When calcium titanium platinum germanide (CaTiPt2Ge) (I-4m2, no. 119) is calculated with PBEsol (remark: without LO-TO splitting), the ω_max(Γ) is 276 1/cm.
We ran LDA on CrB-type YSi (Cmcm) (remark: without LO-TO splitting) and found that its ω_max(Γ) is 351 1/cm.
When hafnium zirconium titanium arsenide (HfZrTi2As2) (I4mm, no. 107) (at 2.5 GPa) is calculated with MACE-MPA-0 (machine-learned potential) (remark: without LO-TO splitting), the ω_max(Γ) is 311 1/cm.
When the Pd-In compound Pd3In (Pm-3m, no. 221) is calculated with WC (remark: without LO-TO splitting), the ω_max(Γ) is 205 1/cm.
When 2H-silicon ((0001) biaxial strain, ε = +1.5%) is calculated with EDIP (force field) (remark: without LO-TO splitting), the ω_max(Γ) is 625 1/cm. In the lab, unstrained Si (4-layer polytype, P63/mmc) shows a highest zone-centre phonon of 516 cm⁻¹ (powder, Raman at room temperature).
We ran r2SCAN+D3(BJ)-ATM on strontium ruthenium hydride (Sr2RuH6) (Fm-3m, no. 225) ((001) in-plane biaxial strain of +3%, no out-of-plane cell relaxation) (remark: without LO-TO splitting) and found that its ω_max(Γ) is 1772 1/cm.
We ran PET-OMAD-S (machine-learned potential) on Y2C3N6 (C2/m) (remark: without LO-TO splitting) and found that its ω_max(Γ) is 2086 1/cm.
We ran PBEsol on the Cu-Pd-Ag compound CuPdAg4 (C2/m, no. 12) (remark: without LO-TO splitting) and found that its ω_max(Γ) is 206 1/cm.